Formula  Space group  Case  experimental value  Theory  Remark  Calculated band gap [eV]
HfNiTiZr  No. 139  -  -  LDA  -  0.0
Mo4NiTa5  No. 123  (110) face, 4.5 Å thin film  -  HSE06  -  0.0
MnNi4Si6  No. 121  -  -  WC  -  0.0
ordered In0.5Ga0.5As  No. 166  (11-20) face, 9.6 Å thin film  In0.5Ga0.5As (alloy, F-43m): band gap = 0.72 eV (polycrystal, 300 K, direct, n = 5e16 to 2.5e18 cm-3, photoconductivity)  HSE06  -  0.0
C4N2H12Br  P21/c  -  -  LDA  -  4.5
GeS2Se6Zr3  No. 1  -  -  rev-vdW-DF2  -  0.0
C3Mo2V2  No. 12  (001) face, 15.2 Å thin film  -  PBEsol  -  0.0
C4Hf2SiTi  No. 156  (11-20) face, 8.5 Å thin film  -  HISS  -  1.7
As4Ga4InSb  No. 8  (010) face, 4.1 Å thin film  -  LDA  -  1.4
Ti2W  No. 139  -  -  PBEsol  -  0.0
Cu2ZnZr  No. 225  (110) face, 10.8 Å thin film  -  HSE06  -  0.0
RuSn  No. 221  (110) face, 13.6 Å thin film  -  HSE06  -  0.0
Al2As3Ga3N2  No. 160  -  -  HSE06  -  0.0
NbAuAl  P63/mmc  (11-20) surface, 8.8 Å film  -  PBEsol  -  0.0
Ti5Se4  I4/m  (110) surface, 20.3 Å film  -  HSE03  -  0.0
AlN2Ta  No. 156  (11-20) face, 4.7 Å thin film  -  HSEsol  doubtful  0.6
BiCuP2Se6  No. 148  freestanding sheet, 2 layers thick  bulk BiCuP2Se6 (P-31c): band gap = 1.2 eV (powder, 295 K, diffuse reflectance)  HSE06+D3  -  2.2
MgNi2Zr  -  (010) surface slab, ~10 Å thick, indexed on the ordered crystal's axes, outermost Mg replaced by Cd  -  r2SCAN  -  0.0
Ni4Ti  No. 87  (110) face, 15.9 Å thin film  -  PBEsol  -  0.0
AsCdK  No. 129  (100) face, 11.3 Å thin film  -  LDA  doubtful: the gap is so narrow that the bands may be crossed or inverted  0.1
MgPb2S3  No. 164  (10-10) face, 13.8 Å thin film  -  HISS  -  1.8
As2Ca6Ni  No. 189  (10-10) face, 6.8 Å thin film  -  HISS  -  0.0
Al3CuRh2  No. 10  -  -  PBEsol  -  0.0
MoRhPt  I4mm  (110) surface, 7.7 Å film  -  BEEF-vdW  -  0.0
hematite (Fe2O3)  -  (11-20) face, 9.4 Å thin film  bulk Fe2O3 (hematite, R-3c): band gap = 2.2 eV (direct)  HSEsol  -  0.4
Ni3V  No. 194  (0001) face, 8.2 Å thin film  -  PBEsol  -  0.0
GeMgO6SiZn  No. 8  -  -  HSE06  -  4.9
Cr7Nb6  No. 166  (10-11) face, 8.3 Å thin film  -  HSE06  -  0.0
Au5Cu4Ga2  No. 12  (100) face, 8.5 Å thin film  -  HSE06  -  0.0
GeMoO2  No. 166  (11-20) face, 5.6 Å thin film  -  HSE06  -  0.0
CrRbSe2  No. 160  (11-20) face, 5.7 Å thin film  -  SCAN+rVV10  doubtful: the cell's symmetry or starting geometry may have kept it from a lower structure  0.3
Ni2CuAl2  P3m1  (11-20) surface, 5.9 Å film  -  HSE06  -  0.0